HSE run on SrSn2Bi in P4/mmm finished: theoretical energy band gap = 0.0 eV
HSE run on HfZr2O in Cmmm finished: theoretical energy band gap = 0.0 eV
r²SCAN run on ScPd2CuGa2 in P-3m1 finished: theoretical energy band gap = 0.0 eV
HSE run on cesium silver bismuth chloride double perovskite in Fm-3m, -0.8% (001) biaxial strain finished: theoretical energy band gap = 2.8 eV [lab value: unstrained Cs2AgBiCl6 (cubic double perovskite, Fm-3m): band gap 2.77 eV (powder, optical absorption)]
HSE run on Zr4CN3 in Pmmm finished: theoretical energy band gap = 0.0 eV
r²SCAN run on ordered Ga0.5Al0.5N in P4/nmm finished: theoretical energy band gap = 2.7 eV
HISS run on YLaPdCu in F-43m finished: theoretical energy band gap = 0.0 eV
GGA-PBEsol run on ordered Ta0.5Nb0.5Mo5 in C2/m finished: theoretical energy band gap = 0.0 eV
HSE run on Cu3AsSe2S2 in Cmm2 finished: theoretical energy band gap = 0.0 eV
vdW-DF-cx run on Sr2Ni2Si5Ge in Amm2, at p = 2 GPa finished: theoretical energy band gap = 0.0 eV
GGA-PBEsol run on Zr2CN in P63/mmc finished: theoretical energy band gap = 0.0 eV
HSE06+D3(BJ) run on V2MoTe6 in C2/m, under uniaxial strain of -2.25% in the [010] direction finished: theoretical energy band gap = 0.0 eV
r²SCAN run on CaAuZn2Si in I4mm, -1.2% uniaxial strain along [100] finished: theoretical energy band gap = 0.0 eV
GGA-PBEsol run on LaCu in Cmcm finished: theoretical energy band gap = 0.0 eV
HSE run on YLuO3 in Pnma, +3% (001) biaxial strain finished: theoretical energy band gap = 5.9 eV
HSE run on ordered Cd0.25Zn0.75Te in Amm2 finished: theoretical energy band gap = 1.9 eV
HSE run on Zr4Cu3PdAl4 in P2/m finished: theoretical energy band gap = 0.0 eV
HSE06+D3 run on GeNH6F in R3m finished: theoretical energy band gap = 6.5 eV
revTPSS run on W2GaC in P63/mmc, at p = 4.5 GPa finished: theoretical energy band gap = 0.0 eV
GGA-PBEsol run on K2Li2ZrSe4 in C2/m finished: theoretical energy band gap = 0.8 eV
optB88-vdW run on CaTi2Ir2 in I4/mmm, at 7.5 GPa finished: theoretical energy band gap = 0.0 eV
TASK run on ZrP2O6F2 in P-3m1, +3% (0001) biaxial strain finished: theoretical energy band gap = 5.3 eV
r²SCAN run on ordered MoAs0.5P0.5 in Imm2 finished: theoretical energy band gap = 0.0 eV
DD-RSH-CAM+SOC run on potassium lanthanum sulfide (KLaS2) in R-3m, under uniaxial strain of -3% in the [1-100] direction finished: theoretical energy band gap = 4.0 eV [lab value: KLaS2 (R-3m): band gap 3.82 eV (doped, band edge in photoluminescence excitation)]